Simulation summary

DFT (PBE) gives AlIn3 (Pm-3m) an average volume per atom of 24.9 Å³ per atom.

In the lab, unstrained AlAs (zinc blende, F-43m) shows a highest zone-centre phonon of 363 cm⁻¹ (Raman). DFT-LDA gives B3 AlAs (+4.5% [001] uniaxial strain) (remark: without LO-TO splitting) a top zone-centre optical mode of 357 cm-1.